{"formula": "orthorhombic germanium(II) sulfide", "expt.": "smallest direct gap = 1.59 eV (single crystal, 295 K, photoreflectance)", "xc": "rev-vdW-DF2", "calculated Eg^dir [eV]": 1.170}
{"formula": "MnTe", "sg": "P63/mmc", "case": "at 6 GPa", "xc": "PBEsol", "remark": "doubtful", "density of states within about 0.2 eV of the Fermi energy [states/eV per atom]": 0.578}
{"formula": "indium gallium aluminum nitride InGa3Al2N6", "sg": "Cm", "case": "-1.5% biaxial strain in the (001) plane", "xc": "LDA", "a [Å]": 11.59, "lattice constant b [Å]": 3.136, "c-axis length [Å]": 7.667, "crystallographic density Dx [g/cm^3]": 5.702, "mean nearest-neighbour distance [Å]": 1.903, "minimum distance from In to its nearest neighbors [Å]": 2.073}
{"formula": "LuLaCO", "sg": "R3m", "case": "+1.5% uniaxial strain along [0001]", "xc": "PBEsol", "remark": "without LO-TO splitting", "highest optical phonon frequency at Γ [cm-1]": 540}
{"formula": "CuAu-ordered AlGaAs2", "sg": "P-4m2", "xc": "PBE", "a [Å]": 4.062, "c-axis length [Å]": 5.732, "crystallographic density Dx [g/cm^3]": 4.328, "mean nearest-neighbour distance [Å]": 2.483, "minimum distance from As to its nearest neighbors [Å]": 2.480, "maximum first-shell bond length around arsenic [Å]": 2.491}
{"formula": "In7P4As3", "sg": "Cm", "case": "+2.4% biaxial strain in the (001) plane", "xc": "PBE0", "remark": "doubtful: the step to a band edge, which was taken from another method's bands, may not hold here", "calculated Eg^dir [eV]": 1.146}
{"formula": "GdZnAs", "sg": "P21/m", "xc": "PBE+U", "a [Å]": 6.931, "lattice constant b [Å]": 4.032, "c-axis length [Å]": 9.032, "angle between the a and c axes of the conventional cell [°]": 90.10}
{"formula": "lithium indium gallium oxide Li2InGaO4", "sg": "P-6m2", "xc": "MACE-MPA-0 (machine-learned potential)", "formation energy [eV/atom]": -1.79}